Computed values

Task: estimate the PBE+D3(BJ) result for a Nb(Sn) center (site 1 of 4) in monoclinic Sn4S5Se3 in Pm (Nb doping level: 12.5%).
Answer: lattice constant a 6.453 Å, lattice constant b 3.740 Å, lattice constant c 11.76 Å, mean distance from the doped site to its 6 nearest neighbours 2.542 Å and change in volume per atom -0.373 %

Q: What does GGA-PBEsol give for an In(Si) center (site 3 of 3) in trigonal HfSiC2 in P3m1 (1/9 substitution)?
A: The lattice constant a is 3.316 Å, the lattice constant c is 16.68 Å, the mean distance from the doped site to its 4 nearest neighbours is 2.237 Å and the change in volume per atom is 2.360 %.

Q: What does r²SCAN give for a F(O) center in α-PbO2-type tin dioxide (F doping level: 12.5%)?
A: The lattice constant a is 4.817 Å, the lattice constant b is 5.860 Å, the lattice constant c is 5.355 Å, the mean distance from the doped site to its 3 nearest neighbours is 2.248 Å and the change in volume per atom is 6.142 %.

Task: estimate the r2SCAN+D3(BJ) result for As substituting for S (site 4 of 4) in TaWS4 in P-3m1 (4.17% As).
Answer: lattice constant a 3.247 Å, lattice constant c 24.71 Å, mean distance from the doped site to its 3 nearest neighbours 2.600 Å and change in volume per atom 0.480 %

Task: estimate the GGA-PBE result for a Bi(Ge) center (site 1 of 3) in monoclinic Ge3Si7 in Cm (1/9 substitution).
Answer: lattice constant a 13.14 Å, lattice constant b 3.949 Å, lattice constant c 9.686 Å, mean distance from the doped site to its 4 nearest neighbours 2.684 Å and change in volume per atom 1.951 %

Task: estimate the GGA-PBEsol result for monoclinic Cd3S2Se in Cm.
Answer: lattice constant a 15.43 Å, lattice constant b 4.181 Å and lattice constant c 9.945 Å

Task: estimate the GGA-PBE result for Sc2InN3 in C2/m.
Answer: lattice constant a 16.75 Å, lattice constant b 3.248 Å, lattice constant c 5.587 Å and β of the conventional cell 108.9 °

Task: estimate the GGA-PBE result for theta-alumina.
Answer: lattice constant a 11.94 Å, lattice constant b 2.941 Å and lattice constant c 5.671 Å
When it is measured, a = 11.854, b = 2.904, c = 5.622 Å (neutron powder diffraction, on the paper's own axes).

Q: What does GGA-PBEsol give for an Au(Pd) center in tetragonal PdCu3 in P4/mmm (25% Au doping, -2% biaxial strain in the (001) plane)?
A: The lattice constant a is 3.583 Å, the lattice constant c is 3.790 Å, the mean distance from the doped site to its 12 nearest neighbours is 2.599 Å and the change in volume per atom is 0.900 %.

Q: What does GGA-PBE give for an In(Al) center in trigonal HfTaAlC in P-3m1 (1/8 substitution)?
A: The lattice constant a is 3.192 Å, the lattice constant c is 14.23 Å, the mean distance from the doped site to its 12 nearest neighbours is 3.093 Å and the change in volume per atom is 1.023 %.

Task: estimate the GGA-PBEsol result for hexagonal Li5Mg in P-62m.
Answer: lattice constant a 5.283 Å, lattice constant c 5.015 Å, density 0.808 g/cm³, mean distance to the nearest neighbour 3.048 Å and shortest distance between two atoms 3.046 Å

Task: estimate the GGA-PBE result for a Sn(Hf) center (next to 6 C) in trigonal Hf2ZrC2N in P3m1 (5.56% Sn doping, +2.4% biaxial strain in the (0001) plane).
Answer: lattice constant a 3.356 Å, lattice constant c 7.931 Å, mean distance from the doped site to its 6 nearest neighbours 2.396 Å and change in volume per atom 0.029 %

Task: estimate the GGA-PBE result for Hf2CN in C2/m.
Answer: lattice constant a 16.62 Å, lattice constant b 3.203 Å and lattice constant c 5.513 Å

Q: What does r²SCAN give for monoclinic Na2LiRh3O6 in C2/m?
A: The lattice constant a is 5.364 Å, the lattice constant b is 9.284 Å and the lattice constant c is 5.301 Å.

Q: What does GGA-PBEsol give for Sb substituting for Si in 3C-SiC in F-43m (1 in 27)?
A: The lattice constant a is 4.388 Å, the mean distance from the doped site to its 4 nearest neighbours is 2.058 Å and the change in volume per atom is 1.447 %.

Task: estimate the r²SCAN result for C substituting for N (next to 1 Ti and 5 Zr) in Zr3TiN4 in P4/mmm (1 in 16).
Answer: lattice constant a 3.205 Å, lattice constant c 9.032 Å, mean distance from the doped site to its 6 nearest neighbours 2.241 Å and change in volume per atom 0.556 %

Q: What does LDA give for a Zn(Al) center in rhombohedral ScGaAlInO6 in R3 (1/4 substitution)?
A: The lattice constant a is 5.130 Å, the lattice constant c is 13.67 Å, the mean distance from the doped site to its 6 nearest neighbours is 2.040 Å and the change in volume per atom is 1.208 %.

Q: What does GGA-PBE give for Ru substituting for Co in CoNiSi4 in P4/mmm (1 in 4)?
A: The lattice constant a is 3.849 Å, the lattice constant c is 5.399 Å, the mean distance from the doped site to its 8 nearest neighbours is 2.410 Å and the change in volume per atom is 2.627 %.

Task: estimate the GGA-PBEsol result for rhombohedral Sn2SSe in R-3m.
Answer: lattice constant a 4.134 Å and lattice constant c 40.45 Å

Task: estimate the GGA-PBE result for trigonal Co2NiSi6 in P-3m1.
Answer: lattice constant a 3.791 Å and lattice constant c 9.350 Å

Q: What does GGA-PBEsol give for a Zr(Ti) center (next to 4 Mo, 6 Si and 2 Ti) in orthorhombic Ti2WMoSi4 in Pmm2 (1/8 substitution)?
A: The lattice constant a is 3.064 Å, the lattice constant b is 8.032 Å, the lattice constant c is 4.726 Å, the mean distance from the doped site to its 12 nearest neighbours is 2.815 Å and the change in volume per atom is 1.519 %.

Task: estimate the GGA-PBE result for a Co(Si) center in monoclinic SiGe in C2/c (1/16 substitution).
Answer: lattice constant a 7.945 Å, lattice constant b 7.909 Å, lattice constant c 6.832 Å, mean distance from the doped site to its 4 nearest neighbours 2.265 Å and change in volume per atom -0.908 %

Task: estimate the GGA-PBE result for an atomically thin sheet of SbP (antimony phosphide) (+4.5% in-plane biaxial strain).
Answer: lattice constant a 3.877 Å, lattice constant b 5.531 Å and height between the outermost atoms 2.386 Å

Task: estimate the GGA-PBEsol result for an O(N) center (site 2 of 2) in delta-molybdenum mononitride in P63mc (1/16 substitution).
Answer: lattice constant a 5.673 Å, lattice constant c 5.639 Å, mean distance from the doped site to its 6 nearest neighbours 2.219 Å and change in volume per atom 0.164 %